Simulation summary

Experiment gives unstrained Sb2Se2Te (R3m) a volume of 28.79 Å³/atom (diffraction).
Task: estimate the rVV10 result for Sb2Se2Te (space group R3m) (-3% uniaxial strain along [0001]).
Answer: volume 29.6 Å³ per atom

Q: What does rMGGAC give for Si2CGe (space group P63mc)?
A: The density of states within about 0.2 eV of the Fermi level is 0.116 states/eV per atom.

Q: What does vdW-DF-cx give for ScAgO2 (space group P63/mmc) (under biaxial strain of +1% in the (0001) plane, other dimensions fixed)?
A: The hole mass (harmonic mean over directions) is 1.942 m_e, the energy relative to the unstrained cell is 2.318 meV/atom and the mean in-plane stress, positive in tension is 2.634 GPa.

Q: What does SevenNet-l3i5 (machine-learned potential) give for Ti3Zn2NiInAl2 (space group Amm2) (remark: without LO-TO splitting)?
A: The top optical phonon is 306 cm⁻¹.

Task: estimate the PBEsol result for TaZr3CN3 (space group Pmm2) (constrained to the HfZr3CN3 lattice).
Answer: resistivity at 300 K 26.4 μΩ cm

Task: estimate the r2SCANh result for MgZnSnO4 (space group Imma).
Answer: calculated band gap 3.70 eV

Q: What does LDA give for Ru2CdAl3 (space group Cmmm)?
A: The energy of formation is -0.40 eV per atom.

Q: What does HSE06 give for Ga7As4Sb3 (space group R3m) (2 GPa)?
A: The volume is 24.7 Å³ per atom.